formula & symmetry & case & method & remark & result & lab value \\
\hline
Ag3Cu3Sn2 & Pm & +1% biaxial strain in the (001) plane & PBE & - & N(E) within ~0.2 eV of EF 0.262 states/eV per atom; E_strain 0.513 meV per atom; average in-plane stress (σxx + σyy)/2 (tensile > 0) 0.561 GPa & - \\
L12 Pt3Ag & Pm-3m & - & r2SCAN & - & formation energy per atom 0.0 eV per atom & - \\
InS (indium monosulfide) & Fm-3m & - & SevenNet-l3i5 (machine-learned potential) & - & average volume per atom 23 Å³/atom & InS (Pnnm): volume 23.29 Å³/atom (diffraction) \\
Ir2NbWO8 & Pmmm & - & TPSS & - & calculated electronic band gap 0.0 eV & - \\
Co6NbW & P-6m2 & - & PBEsol & - & average volume per atom 11 Å³/atom & - \\
Al3Ag2Co & P3m1 & in the ferromagnetic phase & r2SCAN & - & N(E) within ~0.4 eV of EF 0.549 states/eV per atom; highest spin magnetic moment among all atomic sites 0.000 Bohr magnetons & - \\
MgSnO2 & P2_1/m & biaxially strained by -1% in the (001) plane & PET-OMAD-S (machine-learned potential) & - & E_strain 0.347 meV per atom; average in-plane stress (σxx + σyy)/2 (tensile > 0) -0.343 GPa & - \\
GeSb2SeTe3 & - & free-standing 2D crystal, uniaxially strained in-plane by +3.6%, normal to a shortest lattice vector & PBE & doubtful & E_vac − E_VBM 5.8 eV & - \\
ZnMgO2 & P3m1 & (0001)-plane biaxial strain: +1%, cell clamped out of plane & PBE & - & mean nearest-neighbour distance 2.010 Å; shortest center-to-vertex distance in the Zn coordination polyhedron 2.016 Å; longest Zn–X distance (X = first-shell neighbor) 2.033 Å & - \\
NbTaNa2O6 & R-3 & - & MACE-MPA-0+D3(BJ) (machine-learned potential) & without LO-TO splitting & top zone-centre optical mode 926 cm⁻¹ & - \\
HgY & R-3m & - & WC & - & N(E) within ~0.2 eV of EF 0.869 states/eV per atom; average vF 4.974 10⁵ m/s; total energy with respect to the CsCl structure type 169.8 meV per atom & - \\
Sn3GeSe8 & P2/m & +1% uniaxial strain parallel to [100] & PBE+D3(BJ) & - & longest Ge–X distance (X = first-shell neighbor) 2.630 Å; mean transverse normal strain -0.332 % & - \\
SnTaSe4 & P-3m1 & - & PBE+D3(BJ) & - & N(E) within ~0.2 eV of EF 0.340 states/eV per atom; direction-averaged Drude plasma frequency 3.009 eV; bare in-plane plasma frequency ωp,ab 3.658 eV; c-axis Drude plasma frequency 0.639 eV; orientation-averaged ρλ product 27.46 10⁻¹⁶ Ω m²; ab-plane ρ × λ 18.54 10⁻¹⁶ Ω m² & - \\
Ag2TeO3 & C2/m & -2% uniaxial strain along [100] & PBE & doubtful & hole effective mass (harmonic mean over directions) 1.259 m_e & - \\
BiLiO2 & R-3m & - & r2SCAN & - & hole effective mass (harmonic mean over directions) 1.215 m_e & - \\
WSe2 (tungsten diselenide) & - & free-standing 2D crystal & PBEsol & - & in-plane ⟨Y2D⟩ 120.4 N/m & - \\